Crystal & Symmetry & Method & Computed band gap [eV] & measured \\
\hline
2H-AlCuO2 & P63/mmc, no. 194 & HSE06+D3(BJ) & 3.3 & - \\
ZrSiO4 & P-421m, no. 113 & r2SCAN+D3(BJ)-ATM & 3.2 & ZrSiO4 (I41/amd): band gap 7.1 eV (estimate from synchrotron-excited luminescence spectra) \\